DFT results

Formula & Symmetry & Method & Remark & Result & observed \\
\hline
Co1 F6 K2 Pd1 & P2$_{1}$/m & PBE & - & maximum magnetic moment on an individual atom 2.36 μB; magnetic polarization J 0.00 T; energy gain of the FM state over the most stable alternative spin configuration -67 meV per magnetic atom & - \\
Cr1 O6 Sr2 U1 & P2$_{1}$/c & r2SCAN & - & maximum magnetic moment on an individual atom 2.40 μB; magnetic polarization J 0.00 T; energy gain of the FM state over the most stable alternative spin configuration -2 meV per magnetic atom & - \\
Li2MnSiO4 & P1 & r²SCAN+U & - & maximum magnetic moment on an individual atom 4.05 μB; magnetic polarization J 0.00 T; energy gain of the FM state over the most stable alternative spin configuration -34 meV per magnetic atom & - \\
Mn1 P2 Sn1 & I$\bar{4}$2d & r2SCAN & - & maximum magnetic moment on an individual atom 3.97 μB; magnetic polarization J 0.00 T; energy gain of the FM state over the most stable alternative spin configuration -151 meV per magnetic atom & - \\
Y2Co3Ni & R-3m & r2SCAN & - & maximum magnetic moment on an individual atom 1.57 μB; magnetic polarization J 0.39 T; magnitude of the spin polarization at the Fermi level 26 %; energy gain of the FM state over the most stable alternative spin configuration 5 meV per magnetic atom & - \\
MnMoCl4 & P422 & r²SCAN+U & - & maximum magnetic moment on an individual atom 4.39 μB; magnetic polarization J 0.00 T & - \\
NaCo4O5 & Pm & r²SCAN+U & - & maximum magnetic moment on an individual atom 2.59 μB; magnetic polarization J 0.00 T & - \\
Ag1 Cs2 F8 Zr1 & P4/m & r2SCAN & - & maximum magnetic moment on an individual atom 0.53 μB; magnetic polarization J 0.00 T; energy gain of the FM state over the most stable alternative spin configuration -9 meV per magnetic atom & - \\
Cs1 F6 Fe1 Ni1 & Imma & r²SCAN+U & - & maximum magnetic moment on an individual atom 4.07 μB; magnetic polarization J 0.25 T; energy gain of the FM state over the most stable alternative spin configuration -43 meV per magnetic atom & - \\
perovskite NaVF$_{3}$ & - & r²SCAN+rVV10 & - & maximum magnetic moment on an individual atom 2.24 μB; magnetic polarization J 0.00 T; energy gain of the FM state over the most stable alternative spin configuration -6 meV per magnetic atom & - \\
Br3 Co1 Cs1 & P6$_{3}$/mmc & PBE & - & maximum magnetic moment on an individual atom 2.43 μB; magnetic polarization J 0.00 T & - \\
Mg1 O6 Sc1 Ti2 & R3 & r²SCAN+rVV10 & the magnetic order is undecided & maximum magnetic moment on an individual atom 0.36 μB; magnetic polarization J 0.11 T; magnitude of the spin polarization at the Fermi level 100 %; energy gain of the FM state over the most stable alternative spin configuration 4.6 meV per magnetic atom & - \\
Mn2 O5 Sr2 & Pbam & r²SCAN+U & - & maximum magnetic moment on an individual atom 3.19 μB; magnetic polarization J 0.00 T; energy gain of the FM state over the most stable alternative spin configuration -44 meV per magnetic atom & ordered moment 3.44 μB (for Mn, 20 K, neutron powder diffraction) \\
Np1 Se5 U1 & P4$_{2}$mc & r2SCAN & - & maximum magnetic moment on an individual atom 3.63 μB; magnetic polarization J 0.41 T; magnitude of the spin polarization at the Fermi level 68 %; energy gain of the FM state over the most stable alternative spin configuration 5 meV per magnetic atom & - \\
K2FeSiO4 & Pc & r²SCAN+U & - & maximum magnetic moment on an individual atom 3.33 μB; magnetic polarization J 0.00 T; energy gain of the FM state over the most stable alternative spin configuration -1 meV per magnetic atom & - \\
Co1 F6 Mn1 & R$\bar{3}$ & PBE & - & maximum magnetic moment on an individual atom 2.65 μB; magnetic polarization J 0.00 T; energy gain of the FM state over the most stable alternative spin configuration -28 meV per magnetic atom & - \\
Mn1 Nd1 Si1 & P4/nmm & r2SCAN & 4f moments left out & maximum magnetic moment on an individual atom 3.74 μB; magnetic polarization J 0.00 T; magnitude of the spin polarization at the Fermi level 0.0 %; energy gain of the FM state over the most stable alternative spin configuration -162 meV per magnetic atom & Mn1 Nd1 Si1 (Pmmn): ordered moment 2.97 μB (for Mn, 2 K, neutron powder diffraction) \\
Ag1 Br2 Fe1 O1 & Pca2$_{1}$ & r²SCAN+U+rVV10 & - & maximum magnetic moment on an individual atom 3.69 μB; magnetic polarization J 0.00 T; magnitude of the spin polarization at the Fermi level 0.0 %; energy gain of the FM state over the most stable alternative spin configuration -170 meV per magnetic atom & - \\
O12 P2 V5 & P$\bar{1}$ & r2SCAN & - & maximum magnetic moment on an individual atom 1.73 μB; magnetic polarization J 0.00 T; energy gain of the FM state over the most stable alternative spin configuration -85 meV per magnetic atom & - \\
Mg1 O4 V2 & I4$_{1}$/a & r²SCAN+U & - & maximum magnetic moment on an individual atom 1.50 μB; magnetic polarization J 0.00 T; energy gain of the FM state over the most stable alternative spin configuration -24 meV per magnetic atom & Mg1 O4 V2 (tetragonally distorted spinel, I-4m2): ordered moment 0.47 μB (for V, neutron diffraction) \\
I1 Ni2 Se1 & Pmmn & r²SCAN+rVV10 & - & maximum magnetic moment on an individual atom 0.35 μB; magnetic polarization J 0.11 T; magnitude of the spin polarization at the Fermi level 10 %; energy gain of the FM state over the most stable alternative spin configuration 0.0 meV per magnetic atom & - \\
Fe15 Ga2 Y2 & R$\bar{3}$m & r2SCAN & - & maximum magnetic moment on an individual atom 2.83 μB; magnetic polarization J 1.63 T; magnitude of the spin polarization at the Fermi level 47 %; energy gain of the FM state over the most stable alternative spin configuration 124 meV per magnetic atom & - \\
Cl7 K8 Ni2 Se2 & I4/mmm & r2SCAN & the magnetic order is undecided & maximum magnetic moment on an individual atom 0.92 μB; magnetic polarization J 0.05 T; magnitude of the spin polarization at the Fermi level 54 %; energy gain of the FM state over the most stable alternative spin configuration 0.0 meV per magnetic atom & - \\
CsCuF5 & P4/mmm & r2SCAN & - & maximum magnetic moment on an individual atom 0.37 μB; magnetic polarization J 0.00 T; energy gain of the FM state over the most stable alternative spin configuration -27 meV per magnetic atom & - \\